Computed values

Within GGA-PBEsol, C₅Si₃Ta₃ in Cm, No. 8 is found to have a volumetric mass density of 9.891 g cm⁻³, a mean nearest-neighbour (NN) spacing of 1.930 Å, a unit-cell edge length a of 4.535 Å, a b lattice parameter of 10.02 Å, a c lattice constant of 5.506 Å and a cell angle beta (conventional cell) of 112.8 degrees.
wurtzite CdS in P63mc was studied in r²SCAN, where its volumetric mass density equals 4.708 g cm⁻³, its mean nearest-neighbour (NN) spacing equals 2.547 Å, its unit-cell edge length a equals 4.168 Å, its c lattice constant equals 6.774 Å and its mean bond length between the Cd site and its 4 nearest neighbours equals 2.548 Å. Experiment gives it a density of 4.8 g/cm³ (hexagonal) and a = 4.15, c = 6.73 Å (greenockite (wurtzite)).
Within GGA-PBE, LiAlTi2O6 in Pmm2 is found to have a volumetric mass density of 2.809 g cm⁻³, a mean nearest-neighbour (NN) spacing of 1.802 Å, a unit-cell edge length a of 3.217 Å, a b lattice parameter of 8.345 Å, a c lattice constant of 4.969 Å and a mean bond length between the Ti site and its 5 nearest neighbours of 2.124 Å.
Within GGA-PBEsol, L12 NbRu₃ (-2.4% equibiaxial strain in (001)) is found to have a volumetric mass density of 11.77 g cm⁻³, a mean nearest-neighbour (NN) spacing of 2.657 Å, a shortest bond length from Nb to its first coordination sphere of 2.657 Å, a longest Nb bond length in the first coordination shell of 2.728 Å and a strain component in the direction normal to (001) of 2.767 %.
La₃Sn in Pm3̄m, No. 221 was studied in r²SCAN, where its volumetric mass density equals 6.930 g cm⁻³, its mean nearest-neighbour (NN) spacing equals 3.566 Å, its unit-cell edge length a equals 5.044 Å and its mean bond length between the Sn site and its 12 nearest neighbours equals 3.566 Å. When it is measured, a = 5.125 Å (diffraction).
O₃SnZr in Pm3̄m, No. 221 (Pmmm initial structure) was studied in GGA-PBEsol, where its volumetric mass density equals 6.090 g cm⁻³, its mean nearest-neighbour (NN) spacing equals 2.235 Å, its unit-cell edge length a equals 4.128 Å and its smallest separation between any tin atom and another atom equals 2.919 Å.
Within GGA-PBE, CoNiSi in F-43m is found to have a volumetric mass density of 6.273 g cm⁻³, a mean nearest-neighbour (NN) spacing of 2.322 Å, a unit-cell edge length a of 5.364 Å and a mean bond length between the Co site and its 4 nearest neighbours of 2.322 Å.
C15 CaPd₂ in Fd3̄m, No. 227 was studied in GGA-PBEsol, where its volumetric mass density equals 7.631 g cm⁻³, its mean nearest-neighbour (NN) spacing equals 2.844 Å, its unit-cell edge length a equals 7.608 Å and its mean bond length between the Ca site and its 16 nearest neighbours equals 3.189 Å. As measured, it has a = 7.652 Å (C15).